DFT results

DFT-PBE gives As_{S} (next to 1 Cd and 3 Zn) in trigonal CdS₃Zn₂ in #156 (3.7% As doping) an a of 3.962 Å, a c-axis length of 9.781 Å, a mean dopant–neighbour distance over the 4 closest atoms of 2.479 Å and an atomic volume change ΔΩ/Ω_0 of 0.484 %.

Measurements on W2B (I4/mcm) find a = 5.564 Å (tetragonal) and a density of 17.09 g/cm³. DFT-PBEsol gives W2B in I4/mcm an a of 5.538 Å, a c-axis length of 4.748 Å, a volumetric mass density of 17.27 g cm⁻³, an average nearest-neighbor distance of 2.374 Å and a shortest interatomic distance d_min of 2.374 Å.

DFT-PBEsol gives S_{C} in tetragonal hafnium carbide in #139 (biaxial ε_∥ = +0.5% on (001), doping level 1/16) an a of 3.272 Å, a c-axis length of 4.645 Å, a mean dopant–neighbour distance over the 6 closest atoms of 2.440 Å and an atomic volume change ΔΩ/Ω_0 of 1.063 %.

DFT-PBE gives C_{N} in hexagonal ClNTi₂ in #187 (1 in every 9 substituted) an a of 3.004 Å, a c-axis length of 6.443 Å, a mean dopant–neighbour distance over the 6 closest atoms of 2.185 Å and an atomic volume change ΔΩ/Ω_0 of 0.548 %.

DFT-PBE gives MnCoB2 in Pmn21 an a of 3.022 Å, a unit cell dimension b of 5.311 Å, a c-axis length of 4.011 Å, a volumetric mass density of 6.992 g cm⁻³, an average nearest-neighbor distance of 1.967 Å and a shortest interatomic distance d_min of 1.819 Å.

DFT-PBEsol gives rhombohedral CHf₂O in #166 an a of 3.230 Å, a c-axis length of 15.90 Å, a volumetric mass density of 13.35 g cm⁻³, an average nearest-neighbor distance of 2.258 Å and a shortest interatomic distance d_min of 2.227 Å.

When CuFe2O4 (Fd-3m) is measured, a = 8.37 Å (cubic spinel) and the density is 5.42 g/cm³ (cubic spinel, X-ray density). DFT-PBEsol gives CuFe2O4 in Fd-3m an a of 8.054 Å, a volumetric mass density of 6.082 g cm⁻³, an average nearest-neighbor distance of 1.914 Å and a mean Cu–neighbor distance (4 nearest neighbors) of 1.934 Å.

Experimentally, AlAu2Mn (Fm-3m) has a = 6.36 Å (L21, 298 K). DFT-PBE predicts that cubic AlAu₂Mn in #225 has an a of 6.401 Å, a volumetric mass density of 12.05 g cm⁻³, an average nearest-neighbor distance of 2.772 Å and a shortest interatomic distance d_min of 2.772 Å.

DFT-PBEsol predicts that Ag_{Pt} (next to 8 Fe, 2 Ni and 2 Pt) in monoclinic CoFe₄NiPt₂ in #8 (25% Ag doping) has an a of 8.138 Å, a unit cell dimension b of 3.693 Å, a c-axis length of 7.267 Å, a mean dopant–neighbour distance over the 12 closest atoms of 2.640 Å and an atomic volume change ΔΩ/Ω_0 of 0.463 %.

DFT-PBE predicts that trigonal In₂La₃Sc in #164 has an a of 5.553 Å, a c-axis length of 6.946 Å, a volumetric mass density of 6.188 g cm⁻³, an average nearest-neighbor distance of 3.297 Å and a shortest interatomic distance d_min of 3.210 Å.

DFT-PBEsol predicts that rhombohedral Hf₂N₄Zr in #160 has an a of 6.378 Å and a c-axis length of 15.68 Å.

DFT-PBEsol gives Ga_{Al} (next to 9 Al and 3 Cu) in trigonal Al₃Cu in #164 (1 in every 27 substituted) an a of 2.796 Å, a c-axis length of 8.721 Å, a mean dopant–neighbour distance over the 12 closest atoms of 2.764 Å and an atomic volume change ΔΩ/Ω_0 of -0.025 %.

Experiment gives Ni3Si (Pm-3m) a = 3.504 Å (Cu3Au type). DFT-PBE predicts that cubic trinickel silicide in #221 has an a of 3.505 Å.

DFT-PBEsol predicts that AgFeAs in P4/nmm has an a of 3.841 Å, a c-axis length of 6.011 Å, a volumetric mass density of 8.936 g cm⁻³, an average nearest-neighbor distance of 2.411 Å and a shortest interatomic distance d_min of 2.322 Å.

PBE+D3(BJ) predicts that hexagonal In₂SSe in #187 has an a of 3.953 Å and a c-axis length of 16.57 Å.

rev-vdW-DF2 gives a substitutional vanadium impurity at the tungsten site in trigonal NbSe₂Te₂W in #156 (1 in every 4 substituted) an a of 3.499 Å, a c-axis length of 13.32 Å, a mean dopant–neighbour distance over the 6 closest atoms of 2.612 Å and an atomic volume change ΔΩ/Ω_0 of -0.222 %.

DFT-r2SCAN gives rhombohedral HfLa₄O₁₄Zr₃ in #166 an a of 7.638 Å and a c-axis length of 18.72 Å.

DFT-PBEsol predicts that orthorhombic Br₂Cl₃Cs₃IRb₃ in #35 has an a of 5.816 Å, a unit cell dimension b of 17.47 Å and a c-axis length of 8.280 Å.

In experiments on Al (Fm-3m), a = 4.049 Å (298 K) and the density is 2.7 g/cm³ (cubic, 293 K). DFT-r2SCAN gives fcc aluminum an a of 3.987 Å, a volumetric mass density of 2.827 g cm⁻³, an average nearest-neighbor distance of 2.819 Å and a mean Al–neighbor distance (12 nearest neighbors) of 2.819 Å.

DFT-PBEsol predicts that P_{Se} in orthorhombic HgSSeZn in #25 (1 in every 8 substituted) has an a of 3.983 Å, a unit cell dimension b of 4.042 Å, a c-axis length of 5.822 Å, a mean dopant–neighbour distance over the 4 closest atoms of 2.370 Å and an atomic volume change ΔΩ/Ω_0 of -1.019 %.

DFT-PBE gives Ag2AlGaTe4 in I-4 an a of 6.394 Å and a c-axis length of 12.28 Å.

DFT-PBE predicts that In_{Si} (next to 4 Co, 2 Pt and 2 Si) in orthorhombic CoPtSi₂ in #26 (25% In doping) has an a of 3.448 Å, a unit cell dimension b of 6.139 Å, a c-axis length of 5.547 Å, a mean dopant–neighbour distance over the 8 closest atoms of 2.683 Å and an atomic volume change ΔΩ/Ω_0 of 8.994 %.

PBE+D3(BJ) gives monoclinic NbSe₂Te₂Ti in #6 an a of 6.157 Å, a unit cell dimension b of 3.558 Å and a c-axis length of 6.318 Å.

DFT-PBE gives monoclinic HfN₄Ti₃ in #12 an a of 10.12 Å, a unit cell dimension b of 3.066 Å, a c-axis length of 5.327 Å, a volumetric mass density of 7.708 g cm⁻³, an average nearest-neighbor distance of 2.123 Å and a β (conventional cell) of 99.88 deg.

When Cu (fcc, Fm-3m) is measured, the density is 8.93 g/cm³. DFT-PBE gives 4H-copper in #194 an a of 2.563 Å, a c-axis length of 8.431 Å, a volumetric mass density of 8.800 g cm⁻³, an average nearest-neighbor distance of 2.563 Å and a shortest interatomic distance d_min of 2.563 Å.

Experiment gives Co3B (Pnma) a = 5.221, b = 6.631, c = 4.408 Å (diffraction, on the paper's own axes) and a density of 8.13 g/cm³ (orthorhombic, theoretical density). DFT-PBEsol gives orthorhombic tricobalt boride in #62 an a of 5.085 Å, a unit cell dimension b of 6.533 Å, a c-axis length of 4.342 Å, a volumetric mass density of 8.638 g cm⁻³, an average nearest-neighbor distance of 2.013 Å and a shortest interatomic distance d_min of 2.000 Å.

When CoF3 (R-3c) is measured, a = 5.035, c = 13.219 Å (diffraction) and the density is 3.88 g/cm³ (hexagonal). DFT-PBE gives CoF3 in R-3c (remark: not the ground state) an a of 5.103 Å, a c-axis length of 13.14 Å, a volumetric mass density of 3.897 g cm⁻³, an average nearest-neighbor distance of 1.908 Å and a shortest interatomic distance d_min of 1.908 Å.

DFT-r2SCAN predicts that Fe_{Ga} (site 2 of 4) in monoclinic AlAs₅Ga₄ in #8 (1 in every 12 substituted) has an a of 6.944 Å, a unit cell dimension b of 4.010 Å, a c-axis length of 16.50 Å, a mean dopant–neighbour distance over the 4 closest atoms of 2.428 Å and an atomic volume change ΔΩ/Ω_0 of -0.105 %.

PBE+D3(BJ) predicts that P_{S} in 2H-molybdenum disulfide in #194 (25% P doping) has an a of 3.142 Å, a c-axis length of 11.85 Å, a mean dopant–neighbour distance over the 3 closest atoms of 2.433 Å and an atomic volume change ΔΩ/Ω_0 of -2.202 %.

Experiment gives GaAs (F-43m) a = 5.65 Å (unstrained). DFT-PBEsol predicts that ZB gallium arsenide has an a of 5.689 Å.

DFT-PBE predicts that Ni2CuSn in Ama2 has an a of 4.302 Å, a unit cell dimension b of 9.378 Å, a c-axis length of 5.339 Å, a volumetric mass density of 9.239 g cm⁻³, an average nearest-neighbor distance of 2.571 Å and a shortest interatomic distance d_min of 2.540 Å.

DFT-PBEsol gives trigonal CdNiSn₂ in #164 an a of 4.210 Å, a c-axis length of 5.383 Å, a volumetric mass density of 8.210 g cm⁻³, an average nearest-neighbor distance of 2.639 Å and a shortest interatomic distance d_min of 2.622 Å.